Calculated properties

orthorhombic PtSi in Pnma by DFT (PBE) -> ΔE_f -0.64 eV atom⁻¹; vs measured: formation enthalpy -120 kJ/mol (298.15 K)
yttrium scandium indium nitride (YSc2In2N5) in Imm2, (010) facet, 9.2-Å-thick slab by DFT-LDA -> surface energy 1.13 J/m²
SiGe2N4 in P2_1/m, neutral point defect V_N (site 4 of 4), 28 atoms per supercell, pure elements as reference by DFT (PBE) (remark: doubtful: it includes the strain energy of another functional's geometry) -> E_f 2.28 eV
gamma-GaSe in R3m, sheet, 1 layer by PBE0@PBE -> computed E_g (direct) 3.595 eV; vs measured: GaSe (R3m): band gap 3.0 eV (film, doped, 2 layers, 77 K, Scanning tunnelling spectroscopy)
Al2RbCsAs2O7 in Imm2 by r2SCAN meta-GGA -> crystallographic density D_x 3.726 g cm⁻³, average nearest-neighbour interatomic distance 1.959 Å, a-axis length 5.504 Å, lattice parameter b 9.800 Å, c 8.826 Å, average distance from Cs to its 5 nearest neighbors 3.195 Å
HfTiSi4 in Amm2, Ga substituting for Si (site 3 of 4), 25% Ga by DFT (PBE) -> a-axis length 3.652 Å, lattice parameter b 3.667 Å, doped-site bond distance d_avg, averaged over the 8 nearest neighbours 2.697 Å, relative variation of the volume per atom 2.468 %
3R-MoS2, two-dimensional crystal, layer count 4 by r2SCAN+D3(BJ)-ATM (remark: doubtful) -> ionization energy 5.42 eV; vs measured: MoS2 (2H monolayer, P63/mmc): ionisation energy 6.02 eV (monolayer, UPS)
lead tin oxide (PbSn3O4), point defect Sb_Pb in a sheet, 1 out of 4 by PET-OMat-S (machine-learned potential) -> energy of substitution 0.40 eV
ordered InTe0.5S0.5(100) in Pmn2_1, 8.4-Å-thick slab by DFT (PBEsol) -> conduction band minimum below the vacuum level 4.66 eV
w-BN in P6_3mc, point defect S_N, 1 out of 18 by DFT (PBEsol) -> energy of substitution 8.29 eV
SnSTe in P3m1, two-dimensional crystal, layer count 4 by PBE+D3(BJ) -> cleaving energy 0.36 J/m²
Bi3SbSeSTe4, two-dimensional crystal by LAK (remark: doubtful) -> conduction band minimum below the vacuum level 4.00 eV
MnP-type WP(001) in Pnma, 6.2-Å-thick slab by r2SCAN meta-GGA -> surface energy 2.34 J/m²
Zr2PbSi in Pmn21 by DFT (PBE) -> a-axis length 3.991 Å, lattice parameter b 7.511 Å, c 5.742 Å, crystallographic density D_x 8.060 g cm⁻³, average nearest-neighbour interatomic distance 2.771 Å, shortest interatomic distance 2.721 Å
ordered GaAs0.6Sb0.4 in C2 by DFT (PBE) -> average volume per atom 26.1 Å^3/atom
SbBN2 in P-3m1, point defect C_N (next to 3 Sb), 1 out of 16 by DFT-LDA (remark: doubtful) -> total spin moment m_s of the cell 0.367 μ_B, maximum spin magnetic moment on a single atom 0.284 μ_B
ZrHfS2Se2 in C2/m, two-dimensional crystal, layer count 1 by optB86b-vdW -> ionization energy 5.87 eV
Ge5Si in P21, neutral Ge vacancy (site 2 of 4), 24-atom cell by DFT (PBEsol) -> mean outward relaxation of the nearest neighbours around the defect -0.329 Å, greatest distance moved by any host atom 0.408 Å
ruthenium boride (Ru2B3) in P6_3/mmc by DFT (PBE) -> DOS within ~0.4 eV of E_F 0.218 states/eV per atom
lead fluoride (PbF2) in Fm-3m, (111) facet, 3.5-Å-thick slab by rSCAN (remark: doubtful: it includes the strain energy of another functional's geometry) -> surface energy 0.41 J/m²
indium gallium antimonide (InGa2Sb3) in Imm2 by PET-MAD-S 1.6 (machine-learned potential) -> min. optical phonon freq. at Γ (imag. as negative) 50.35 cm-1
MgAgAs-type SnAuSc(110), 9.1-Å-thick slab by DFT (PBE) -> electron work function 4.10 eV
Ru, (001) film, about 9 Å thick, with Ni for the outermost Ru by DFT (PBEsol) -> DOS within ~0.2 eV of E_F 1.283 states/eV per atom
2H-WSSe, two-dimensional crystal, layer count 2 by PBE+D3(BJ) (remark: doubtful) -> conduction band minimum below the vacuum level 4.62 eV
In3GaAlP5 in R3m by SevenNet-0 (machine-learned potential) -> average volume per atom 24.1 Å^3/atom
Cu-Al compound Cu4Al3 in C2/m, (100) facet, 4.2-Å-thick slab by DFT (PBEsol) -> surface energy 1.55 J/m²
indium bromide (InBr) in Cmcm by vdW-DF2 -> computed energy band gap 2.12 eV; vs measured: band gap 2.13 eV (an indirect exciton gap, at 2 K, by wavelength-modulated absorption, on a single crystal)
ordered In0.5Ga0.5Se in Cm, two-dimensional crystal, layer count 1 by rVV10 (remark: doubtful) -> ionization energy 5.45 eV
gallium aluminum arsenide (Ga2AlAs3) in Imm2, point defect Fe_Ga, 1 out of 10 by DFT (PBEsol) (remark: doubtful: the moment doesn't fit the electron count, so bands are partly filled on this k-mesh) -> computed width of the largest electronic gap close to E_F 0.232 eV, computed energy of the lowest unoccupied state relative to the highest occupied state 0.000 eV
Ru-Pt compound Ru2Pt in C2/m by r2SCAN meta-GGA -> DOS within ~0.2 eV of E_F 0.895 states/eV per atom
Mg-Al compound MgAl in R-3m, (10-10) facet, 5.3-Å-thick slab by EAM (force field) -> surface energy 0.76 J/m²
Sb4Se2STe3 in P1 by PBE+D3(BJ) -> average distance from Se to its 3 nearest neighbors 2.820 Å